Simulation summary

PtCoOSe [R3m], +0.75% uniaxial strain along [1-100] | DFT-PBE | average transverse strain -0.211 %
Co2Au3 [R-3m, #166], using the Co2Cu3 cell parameters | DFT-PBE | total magnetic moment per atom 0.62 μB/atom
CuFe2S4 [Fd-3m], at 1.5 GPa | DFT-PBEsol (remark: doubtful: two programs disagree under PBEsol) | total magnetic moment per atom 0.31 μB/atom
Al2NP [P3m1, #156], +0.75% equibiaxial strain in (0001) | DFT-PBE | volume 15.5 A^3/atom
cubic HfO2 [Fm-3m] | DFT-PBE | volume 11.0 A^3/atom; vs expt.: volume = 11.15 Å³/atom (diffraction)
Te-I, uniaxial strain ∥ [1-100]: +1% | PBE+D3(BJ) | unit-cell parameter a 4.338 Å | unit-cell edge length c 5.938 Å | volumetric mass density 6.609 g cm⁻³ | mean NN distance 2.927 Å | smallest first-neighbour distance of tellurium 2.926 Å | distance from tellurium to the furthest atom in its first coordination sphere 2.930 Å; vs expt.: unstrained Te (hexagonal A8, P3121): a = 4.456, c = 5.927 Å (293 K); unstrained Te (hexagonal chains, P3121): density = 6.25 g/cm³ (298 K)
CuBr, sheet | CHGNet 0.3.0 (machine-learned potential) | mean in-plane stiffness (2D Young's modulus) 24.62 N/m
Rb2Ni3S4 [Fmmm] | hybrid DFT (HSE06) | calculated bandgap energy 2.28 eV
Ta7WC6Si2 [Cm, #8], uniaxial strain ∥ [001]: +0.8% | MACE-MPA-0 (machine-learned potential) | volume 12.6 A^3/atom
ZrGeSi4N8 [Pm] | mBJ | calculated Eg^dir 3.360 eV
Sn3Zr2TiO9 [Amm2] | DFT-PBEsol | volumetric mass density 5.923 g cm⁻³ | mean NN distance 2.004 Å | unit-cell parameter a 3.987 Å | b 5.766 Å | unit-cell edge length c 17.81 Å | average Sn-site bond length (first coordination sphere) 2.416 Å
K2AuAsCl6 [Fm-3m] | DFT-PBEsol | volume 26.2 A^3/atom